{"formula": "MoRb2S4", "sg": "Pnma, #62", "case": "(0 0 1) surface plane, top layer Rb, then 2 S", "xc": "r2SCAN+rVV10", "Rb surface-atom displacement along the outward normal, referenced to the slab center [angstrom]": -0.03}
{"formula": "WMg3N4", "sg": "Pmn21, #31", "case": "W monovacancy", "xc": "r2SCAN with HSE06 band edges", "remark": "further charges may be stable", "unpaired-spin count for q = +3": 1, "unpaired-spin count for q = +2": 0.00, "unpaired-spin count for q = +1": 1, "unpaired-spin count for q = 0": 0.00, "unpaired-spin count for q = -1": 1, "unpaired-spin count for q = -2": 0.00}
{"formula": "c-Si", "case": "complex of Zn on a lattice site and a Li interstitial defect", "xc": "HSE06 hybrid DFT", "binding energy of the complex (> 0 is attractive) for Zn_Si^- + Li_i^+ → (Zn_Si-Li_i)^0 [eV]": 0.77, "binding energy of the complex (> 0 is attractive) for Zn_Si^2- + Li_i^+ → (Zn_Si-Li_i)^- [eV]": 1.16}
{"formula": "Ag2SiO3", "sg": "P212121, #19", "case": "P substitutional on Si, in equilibrium with the host's decomposition products", "xc": "r2SCAN with HSE06 band edges", "E_form (E_F at midgap) [eV]": 0.88}
{"formula": "Ru2CaO6", "sg": "P-31m, #162", "case": "(10-11) surface plane, top layer O, then O and Ru, from the bulk band edges", "xc": "HSE06 hybrid DFT", "conduction band minimum below the vacuum level [eV]": 4.86}
{"formula": "RhGaF6", "sg": "R-3, #148", "case": "(10-11) surface plane, top layer half a layer of Ga, then F, from the bulk band edges", "xc": "HSE06 hybrid DFT", "conduction band minimum below the vacuum level [eV]": 4.28}
{"formula": "cubic GaAs", "case": "Ga-on-As antisite defect", "xc": "r2SCAN with HSE06 band edges", "remark": "further charges may be stable", "full width at half maximum of the emission band at room temperature for electron capture at charge 0 [eV]": 0.20}
{"formula": "zinc-blende HgSe", "sg": "F-43m, #216", "xc": "r2SCAN+rVV10", "atomic volume [Å³/atom]": 29.0, "measured": "volume = 28.15 Å³/atom (diffraction)"}